{"compound": "GeSi7C2", "space_group": "R3m, No. 160", "system": "(0001) biaxial strain, ε∥ = -3%, ε⊥ = 0", "method": "GGA-PBEsol", "⟨dNN⟩ [Å]": 2.090, "shortest center-to-vertex distance in the Si coordination polyhedron [Å]": 1.875, "distance from silicon to the furthest atom in its first coordination sphere [Å]": 2.310}
{"compound": "Cu3Zn2Al", "space_group": "Cmmm", "system": "on the lattice of Au3Zn2Al", "method": "HSE", "mean density of states in a window of roughly ±0.2 eV centred on EF [states/eV per atom]": 0.181}
{"compound": "HfScZnGa", "space_group": "F-43m", "method": "PET-OMAD-S (machine-learned potential)", "Voigt–Reuss–Hill shear modulus [GPa]": 41.77, "Young's modulus (Voigt–Reuss–Hill average) [GPa]": 109.9, "elastic stiffness c11 [GPa]": 180.7, "elastic stiffness c12 [GPa]": 28.09, "elastic stiffness c13 [GPa]": 88.08, "elastic stiffness c33 [GPa]": 121.4}
{"compound": "Cu8Al", "space_group": "I4/mmm", "method": "EAM (force field)", "Voigt–Reuss–Hill shear modulus [GPa]": 25.52, "Young's modulus (Voigt–Reuss–Hill average) [GPa]": 70.45, "elastic stiffness c11 [GPa]": 156.6, "elastic stiffness c12 [GPa]": 54.48, "elastic stiffness c13 [GPa]": 89.66, "elastic stiffness c33 [GPa]": 107.1}
{"compound": "RuRhPtAl3", "space_group": "Amm2, No. 38", "system": "(001) biaxial strain, ε∥ = +3%, ε⊥ = 0", "method": "GGA-PBEsol", "frequency of the lowest Γ-point optical mode (negative values denote imaginary frequencies) [cm^-1]": 96.87}
{"compound": "Mg4HgO5", "space_group": "I4/m", "method": "GGA-PBEsol", "average electron effective mass [m0]": 0.28}
{"compound": "wurtzite indium monoarsenide", "system": "+1.6% uniaxial deformation along [0001], cell otherwise fixed", "observed": "InAs (wurtzite, P63mc): band gap 0.48 eV (nanostructure, 10 K, polarized photocurrent spectroscopy)", "method": "HSE", "calculated min. direct gap [eV]": 0.302}
{"compound": "Ca2LaNbO6", "space_group": "I4/m", "method": "MACE-MPA-0 (machine-learned potential)", "formation energy per atom [eV/atom]": -3.04}
{"compound": "LaZnGa", "space_group": "Ima2, No. 46", "method": "r²SCAN+rVV10", "mean density of states in a window of roughly ±0.2 eV centred on EF [states/eV per atom]": 0.392}
{"compound": "Sr2Sc", "space_group": "R-3m", "method": "GGA-PBEsol", "formation energy per atom [eV/atom]": 0.32}
{"compound": "Ca2AuN", "space_group": "R3m", "method": "mBEEF", "calculated min. direct gap [eV]": 0.946}
{"compound": "AgCuAsO4", "space_group": "I-4, No. 82", "system": "shear strain of +1.5% between the [100] and [001] directions", "method": "HSE", "remark": "doubtful: it relaxed to a cell whose proportions differ from the given one's by over 8%", "total magnetic moment per atom [μB per atom]": 0.14}